| formula | space group | functional | cell volume per atom [Å³/atom] | measured |
|---|---|---|---|---|
| Cu3Au-type Pt3Sc | - | PET-OMAD-S (machine-learned potential) | 15.4 | volume = 15.45 Å³/atom (diffraction) |
| Si4GeC3 | P-43m | DFT-PBEsol | 12.7 | - |